DFT results

Calculations on Al$_8$SbAs$_7$ [#216] with r²SCAN+rVV10 yield a formation energy of -0.54 eV/atom.
Calculations on Ca$_2$Nb$_2$O$_7$ (calcium pyroniobate) [#63] with r²SCANh yield a volume of 13.2 Å³/atom. When Ca2Nb2O7 (Pna21) is measured, the volume is 12.73 Å³/atom (293 K, diffraction).